First-principles data

crystal & space group & system & method & remark & result & expt. \\
\hline
TiNi4 & R-3m & - & PET-OMat-S (machine-learned potential) & - & formation energy -0.01 eV/atom & - \\
ordered Mg$_{0.4}$Hg$_{0.4}$Zn$_{0.2}$Se & #160 & - & HSE06 hybrid DFT & - & calculated band gap 0.94 eV & - \\
InGa2 & I4/mmm & +2% biaxial strain in the (001) plane & GGA-PBEsol & doubtful: the k-mesh, or the interpolation on it, may be too coarse & volume 20.9 Å³/atom & - \\
AuInGeSe$_2$S$_2$ & #5 & under uniaxial strain of -0.8% in the [100] direction & HSE06 hybrid DFT & - & calculated band gap 1.76 eV & - \\
Ba$_2$SbTaO$_6$ & #12 & - & SevenNet-0 (machine-learned potential) & without LO-TO splitting & highest zone-center phonon 718 cm-1 & - \\
ZrAu2Al & P63/mmc & -1.6% biaxial strain in the (0001) plane & GGA-PBEsol & - & volume 17.8 Å³/atom & - \\
CH$_2$ClI & #33 & (001) biaxial strain, ε = -0.5% & r2SCAN+D3(BJ) & - & volume 19.7 Å³/atom & unstrained CH2ClI (Pna21): volume 20.71 Å³/atom (180 K, diffraction) \\
ScIr$_2$Ga & #225 & - & GGA-PBEsol & - & density of states within about 0.2 eV of the Fermi level 0.101 states/eV per atom; shear modulus (Hill average) 103.0 GPa; Young's modulus (Hill average) 267.0 GPa; elastic constant C11 328.7 GPa; elastic constant C12 162.5 GPa; elastic constant C44 119.0 GPa & - \\